Computed values

K2Mg2Si2O7 in P-31m, No. 162, neutral V_{Si}, periodic cell with 39 atoms
functional: optB86b-vdW
calculated largest Eg near the Fermi energy: 4.008 eV
calculated electronic gap between occupied and empty levels: 0.000 eV

Sr4Ti3O10 in I4/mmm, No. 139, Y_{Sr} (9-fold site), 12.5% Y-doped
functional: HSE06 hybrid DFT
remark: doubtful
calculated largest Eg near the Fermi energy: 3.409 eV
experiment: Sr4Ti3O10 (I4/mmm): band gap = 3.39 eV (film, 49.3 nm, in the basal plane, ellipsometry and reflectivity)

Zn8S3Te5 in Pm, No. 6
functional: EV93
calculated largest Eg near the Fermi energy: 1.062 eV
calculated electronic gap between occupied and empty levels: 1.062 eV

NaLa2RuO6 in P2_1/c, No. 14, Ca_{Na}, substituted fraction x = 1/4
functional: HSE06 hybrid DFT
remark: not the ground state; doubtful: the cell's symmetry or starting geometry may have kept it from a lower structure
calculated largest Eg near the Fermi energy: 1.369 eV
calculated electronic gap between occupied and empty levels: 0.074 eV